DFT results

At the LDA level, a sheet of SnPtSe4 shows a theoretical minimum direct energy gap of 1.211 eV. According to HSEsol, B1 magnesium monosulfide has a theoretical minimum direct energy gap of 4.858 eV. Experimentally, unstrained SiC (cubic, F-43m) has a smallest direct gap of 6.0 eV (300 K). According to HSE06@PBE, 2H-carborundum (No. 186) (+1% [0001] uniaxial strain, lateral dimensions fixed) has a theoretical minimum direct energy gap of 5.100 eV. According to HSE06@PBE, monoclinic Bi7Cs3Se12 (No. 8) (+1% uniaxial strain parallel to [100]) has a theoretical minimum direct energy gap of 1.064 eV. In experiments on CsCl (Pm-3m) at ambient pressure, the band gap is 8.1 eV. According to HSE06@PBE, rock-salt caesium chloride (No. 225) (at a pressure of 3 GPa) has a theoretical minimum direct energy gap of 6.297 eV. According to HSE03, tetragonal SnPb4Se5 (No. 139) (remark: doubtful: the gap is so narrow that the bands may be crossed or inverted) has a theoretical minimum direct energy gap of 0.122 eV. According to PBE0, rhombohedral In3ScO6 (No. 146) (biaxial ε_∥ = +0.8%, (0001) plane) has a theoretical minimum direct energy gap of 4.253 eV. According to r2SCAN, NaLaZr2O6 (P4/mmm) (at 2 GPa) has a theoretical minimum direct energy gap of 3.898 eV. According to PBE0, ScCuOS (Pmm2) has a theoretical minimum direct energy gap of 2.189 eV. At the r2SCAN level, trigonal HfGeO4 (hafnium germanate) (No. 150) (at a pressure of 0.5 GPa) shows a theoretical minimum direct energy gap of 4.590 eV. At the rSCAN level, orthorhombic Ti2PbCaO6 (No. 44) shows a theoretical minimum direct energy gap of 2.266 eV. According to LDA, tetragonal K5Cl4I (No. 123) has a theoretical minimum direct energy gap of 3.442 eV. Measurements on unstrained ZnS (zincblende, F-43m) find a band gap of 3.8 eV (direct). At the PBE0@PBE level, cubic zinc monosulfide (-0.8% uniaxial strain parallel to [001]) shows a theoretical minimum direct energy gap of 3.888 eV. According to HSE06@PBE, a two-dimensional structure of GeTe (germanium(II) telluride) has a theoretical minimum direct energy gap of 1.207 eV. At the rev-vdW-DF2 level, cubic ZrI4 (zirconium(IV) iodide) (No. 215) (biaxial ε_∥ = -1%, (001) plane) shows a theoretical minimum direct energy gap of 2.596 eV. At the PBE0@PBE level, trigonal YAlO3 (No. 156) shows a theoretical minimum direct energy gap of 5.428 eV. According to r2SCAN0, tetragonal CSiO4 (No. 109) has a theoretical minimum direct energy gap of 8.252 eV. At the HSE06@PBE level, Sr2H2ClBr (P4mm) (at 16 GPa) shows a theoretical minimum direct energy gap of 3.943 eV. According to HSE06@PBE, orthorhombic Zn3SO2 (No. 36) has a theoretical minimum direct energy gap of 2.839 eV. At the rev-vdW-DF2 level, a two-dimensional structure of SnGeBi4Te8 (uniaxial ΔL/L_0 = +1.5% along the in-plane direction orthogonal to a shortest lattice vector) shows a theoretical minimum direct energy gap of 0.952 eV. According to PBE0, orthorhombic Al2In2AsPSb2 (No. 25) (-4.5% [100] uniaxial strain, lateral dimensions fixed) (remark: doubtful: the run may have ended in a false, metastable or unconverged electronic or spin state) has a theoretical minimum direct energy gap of 0.330 eV. Experiment gives PbS0.5Se0.5 (alloy, Fm-3m) at ambient pressure a band gap of 0.33 eV (300 K). According to HSE06@PBE, rhombohedral Pb2SSe (No. 166) (at a pressure of 0.5 GPa) has a theoretical minimum direct energy gap of 0.551 eV. At the PBE+D3(BJ) level, trigonal MoWS3Se (No. 156) (-3% uniaxial strain parallel to [1-100]) shows a theoretical minimum direct energy gap of 1.552 eV. When RuSi (P213) is measured, the band gap is 0.26 eV (electrical transport). According to GW (G₀W₀@PBE), B20 ruthenium monosilicide (remark: doubtful: the step to a band edge, which was taken from another method's bands, may not hold here) has a theoretical minimum direct energy gap of 0.405 eV.